Calculated properties

compound  symmetry  system  method  remark  result  measured
LuScAs2O8  I-4  -  MACE-MPA-0 (machine-learned potential)  -  modulus of rigidity (Hill average) 61.52 GPa; Young's modulus (Voigt–Reuss–Hill average) 162.8 GPa; max. Γ phonon freq. (computed cell) 763.1 cm⁻¹; ΔE_mix vs. I41/a LuAsO4 and I41/a ScAsO4 3.815 meV atom⁻¹; Voigt-Reuss-Hill Poisson ratio ν_VRH 0.323; polycrystalline P-wave velocity 6.171 km/s  -
Ti2Se  P63/mmc, #194  -  MACE-MPA-0 (machine-learned potential)  -  lowest zone-center optical phonon frequency (negative if imaginary) 79.36 cm⁻¹  -
RbLiTlSb  R3m, #160  -  r²SCAN-L  -  directional harmonic mean hole mass ⟨1/mh*⟩⁻¹ 0.463 m_e  -
In3Al2P5  I-4m2, #119  -  MS-PBEl  -  cell volume per atom 24 A^3/atom  -
In5NP2As2  R3m  -  PET-MAD-S 1.6+D3(BJ) (machine-learned potential)  without LO-TO splitting  highest phonon wavenumber at q = 0 (without LO–TO splitting) 526 cm⁻¹  -
Y6SnGeC2  Fm-3m, #225  -  DFT-PBEsol  -  heat of formation -0.7 eV atom⁻¹  -
NaCaCdInBr6  R3  -  DFT-PBEsol  -  cell volume per atom 31 A^3/atom  -
rock-salt ZnO  Fm-3m  -0.75% biaxial strain in the (110) plane  DFT-PBEsol  -  cell volume per atom 10 A^3/atom  unstrained ZnO (P63mc): volume = 11.90 Å³/atom (293 K, diffraction)